DFT results

Pd in Fm-3m (-3% biaxial strain in the (001) plane) was studied in GFN1-xTB (tight binding), where its average volume per atom equals 15.7 Å^3/atom. In experiments on unstrained Pd (Fm-3m), the volume is 14.75 Å³/atom (diffraction).
A15 niobium stannide was studied in DFT (PBE), where its average volume per atom equals 18.8 Å^3/atom. Measurements on it find a volume of 18.33 Å³/atom (diffraction).
Co3 Fe1 Mn1 Pd3 in P4mm was studied in DFT (PBE), where its average volume per atom equals 13.3 Å^3/atom.
As4 In5 P1 in I4̄m2 (biaxial ε_∥ = +1.5%, (001) plane) was studied in GFN1-xTB (tight binding), where its average volume per atom equals 28.0 Å^3/atom.
ZrTi4N5 in R-3m was studied in GFN1-xTB (tight binding), where its average volume per atom equals 9.3 Å^3/atom.
Within DFT (PBE), Al3 La2 O9 Y1 in Cmmm (biaxial ε_∥ = +0.8%, (001) plane) is found to have an average volume per atom of 11.0 Å^3/atom.
As1 B6 N3 P2 in Cm (biaxial ε_∥ = +3%, (001) plane) was studied in DFT (PBEsol), where its average volume per atom equals 9.3 Å^3/atom.
Within DFT-LDA, gold monobromide (AuBr) in Fm3̄m is found to have an average volume per atom of 21.5 Å^3/atom. When AuBr (I41/amd) is measured, the volume is 27.85 Å³/atom (diffraction).
C1 Hf2 N3 Ti2 in Cm (biaxial ε_∥ = +0.8%, (001) plane) was studied in PET-MAD-S 1.6 (machine-learned potential), where its average volume per atom equals 10.9 Å^3/atom.
Within DFT (PBE), rammelsbergite (nickel diarsenide) in Pnnm is found to have an average volume per atom of 16.7 Å^3/atom. In experiments on it, the volume is 16.29 Å³/atom (diffraction).
Within r2SCAN meta-GGA, La3 O6 Y1 in Pm is found to have an average volume per atom of 15.7 Å^3/atom.
GaB2N2As in P3m1 was studied in DFT (PBEsol), where its average volume per atom equals 10.3 Å^3/atom.
Within PET-OMat-S (machine-learned potential), Co1 Cu2 Ni1 in Pmm2 (+1% uniaxial strain parallel to [001]) is found to have an average volume per atom of 11.3 Å^3/atom.
Co2 Ni1 Si4 Ti2 in P3m1 (biaxial ε_∥ = -0.75%, (112̄0) plane) was studied in DFT (PBEsol), where its average volume per atom equals 13.6 Å^3/atom.
Sr2ZrNbO6 in I4/m (-2.4% biaxial strain in the (100) plane) was studied in CHGNet 0.3.0 (machine-learned potential), where its average volume per atom equals 13.7 Å^3/atom.
otavite (CdCO3) in R-3c (-3.6% biaxial strain in the (10-10) plane) was studied in r2SCAN meta-GGA, where its average volume per atom equals 11.1 Å^3/atom. In experiments on unstrained CdCO3 (R-3c), the volume is 11.39 Å³/atom (diffraction).
HfZr2TiSe8 in P2/m (-1% biaxial strain in the (100) plane) was studied in rev-vdW-DF2, where its average volume per atom equals 23.8 Å^3/atom.
Ge2 Sc2 Se5 in P3̄m1 was studied in optB88-vdW, where its average volume per atom equals 24.1 Å^3/atom.
Ca2Pb3Sn3 in P-4m2 (+0.75% biaxial strain in the (001) plane) was studied in DFT (PBEsol), where its average volume per atom equals 27.5 Å^3/atom.
Within DFT (PBEsol), Ag1 Pd1 Ti2 in Pmm2 is found to have an average volume per atom of 15.6 Å^3/atom.
Ag2 Nb1 O6 Ta1 in C2 was studied in DFT (PBE), where its average volume per atom equals 16.6 Å^3/atom.
cubic CsO₄Cl (biaxial ε_∥ = +0.8%, (001) plane) was studied in DFT (PBE), where its average volume per atom equals 22.3 Å^3/atom. In the lab, unstrained CsO4Cl (F-43m) shows a volume of 21.01 Å³/atom (diffraction).
Within DFT (PBEsol), α-tungsten is found to have an average volume per atom of 15.7 Å^3/atom. When W (Im-3m) is measured, the volume is 15.85 Å³/atom (298 K, diffraction).
Ge1 In1 O7 Sc1 Si1 in P1 was studied in r2SCAN meta-GGA, where its average volume per atom equals 12.2 Å^3/atom.
Within rVV10, Re1 S1 Se1 in P6̄m2 is found to have an average volume per atom of 19.8 Å^3/atom.
Within MACE-MPA-0 (machine-learned potential), Co2 Fe3 Ni2 in Cm (biaxial ε_∥ = +3%, (010) plane) is found to have an average volume per atom of 11.9 Å^3/atom.
epsilon-tantalum mononitride in P6̄2m was studied in DFT-LDA, where its average volume per atom equals 11.0 Å^3/atom. As measured, it has a volume of 11.34 Å³/atom (diffraction).
Within DFT (PBEsol), Al1 Cu2 In1 O4 in P3̄m1 (biaxial ε_∥ = +1.6%, (0001) plane) is found to have an average volume per atom of 12.0 Å^3/atom.
B6 Fe2 Mn1 Ni3 in Amm2 was studied in SevenNet-0 (machine-learned potential), where its average volume per atom equals 8.1 Å^3/atom.
hafnium germanate (HfGeO₄) in P4̄m2 was studied in PET-MAD-S 1.6 (machine-learned potential), where its average volume per atom equals 10.6 Å^3/atom. Measurements on HfGeO4 (I41/a) find a volume of 10.34 Å³/atom (diffraction).
Within DFT (PBEsol), Ni1 Pd1 Si4 Ti2 in Pm is found to have an average volume per atom of 14.1 Å^3/atom.
Ge1 O4 Si1 in Cmmm (biaxial ε_∥ = +1.5%, (001) plane) was studied in DFT-LDA, where its average volume per atom equals 8.6 Å^3/atom.